First-principles data

| formula | symmetry | system | experiment | theory | remark | result |
|---|---|---|---|---|---|---|
| SnGeSe2 | Pmn21 | +0.5% uniaxial strain along [100] | - | r²SCAN | - | calculated smallest direct gap 1.111 eV |
| Ba2SnTe3 | C2/c | -0.75% biaxial strain in the (001) plane | - | r²SCAN | - | calculated smallest direct gap 2.078 eV |
| Al5Sb3Te3 | Pmm2 | +1.5% biaxial strain in the (001) plane | - | DD-RSH-CAM | - | calculated smallest direct gap 1.497 eV |
| tetragonal BaCdAsF | #129 | - | - | HSE06 | - | calculated smallest direct gap 1.710 eV |
| rhombohedral NaAg2GaCl6 | #146 | - | - | LDA | - | calculated smallest direct gap 1.805 eV |
| carbon dioxide-I | - | - | - | HSE06+D3 | - | calculated smallest direct gap 8.564 eV |
| tetragonal potassium monouranate (K2UO4) | #139 | +1% biaxial strain in the (100) plane | - | DSH | - | calculated smallest direct gap 6.293 eV |
| triclinic C14H12O8S4 | #2 | at 1.5 GPa | - | HSE06+D3(BJ) | - | calculated smallest direct gap 1.466 eV; hole mass (harmonic mean over directions) 1.784 m_e |
| trigonal MgCd5S3Te3 | #156 | - | - | M08-SO | - | calculated smallest direct gap 2.498 eV |
| Sc3AlSe3S3 | R3 | - | - | PBE0 | - | calculated smallest direct gap 3.353 eV |
| ZrPtS4 | P2/m | +1% uniaxial strain along [001] | - | GW (G0W0 from HSE06) | - | calculated smallest direct gap 2.123 eV |
| trigonal In2Al4As5P | #156 | on the lattice of Ga2Al4As5P | - | HSE06 | - | calculated smallest direct gap 1.998 eV |
| WSSe | P3m1 | - | WSSe (alloy, P63/mmc): optical gap 1.77 eV (1 layer, micro-photoluminescence peak) | GFN1-xTB (tight binding) | doubtful: it relaxed to a cell whose proportions differ from the given one's by over 8% | calculated smallest direct gap 1.647 eV |
| monoclinic Mg4ZnSe2Te3 | #8 | - | - | HSE06 | - | calculated smallest direct gap 2.511 eV |
| trigonal Mg3Zn3S4Se2 | #156 | -2% uniaxial strain along [1-100] | - | HSE06 | - | calculated smallest direct gap 2.997 eV; hole mass (harmonic mean over directions) 0.493 m_e; energy relative to the unstrained cell 1.958 meV/atom; uniaxial stress, positive in tension -1.345 GPa |
| Rb2Na3Br5 | C2/m | - | - | RS-DDH | - | calculated smallest direct gap 6.839 eV |